DFT results

- In2Ga3As5 (Imm2, #44): GFN1-xTB (tight binding) volume 24.6 Å³/atom
- HfAgZn (P-6m2, #187): r2SCAN volume 17.4 Å³/atom
- InGa2AlN2As2 (Pm, #6), at a pressure of 4 GPa: HSE06 volume 16.7 Å³/atom
- FeP4 (C2221): LAK volume 14.6 Å³/atom; vs experiment: volume 14.13 Å³/atom (diffraction)
- ditantalum silicide (P-3m1, #164): MS-PBEl volume 17.3 Å³/atom
- Cd4Hg2S4TeSe (P1, #1): PBEsol (remark: doubtful: it relaxed to a cell whose proportions differ from the given one's by over 8%) volume 26.9 Å³/atom
- CdBe3S3Se (Pmm2, #25): MACE-MPA-0 (machine-learned potential) volume 17.8 Å³/atom
- Cd2Zn3S2Se3 (Imm2, #44), +1% (001) biaxial strain: CHGNet 0.3.0+D3(BJ) (machine-learned potential) volume 23.6 Å³/atom
- InGa2AlN2P2 (Pm, #6): HISS volume 16.1 Å³/atom
- chromium diselenide (Cmcm, #63): optPBE-vdW volume 20.3 Å³/atom
- MnPtNi2 (C2/m, #12): PBEsol volume 12.1 Å³/atom
- Ta2V2WMn (P4mm, #99): PBEsol volume 14.5 Å³/atom
- CuMnAs (P4/nmm), -1% biaxial strain in the (001) plane: r2SCAN (remark: not the ground state; doubtful: it relaxed to a cell whose proportions differ from the given one's by over 8%) volume 15.1 Å³/atom
- WVC2 (P31m, #157): r2SCAN+SOC volume 10.5 Å³/atom
- Ni2SiO4 (Fd-3m): vdW-DF volume 9.9 Å³/atom; vs experiment: volume 9.30 Å³/atom (293 K, diffraction)
- Hf4NbWAl6 (C2/m): HISS volume 17.6 Å³/atom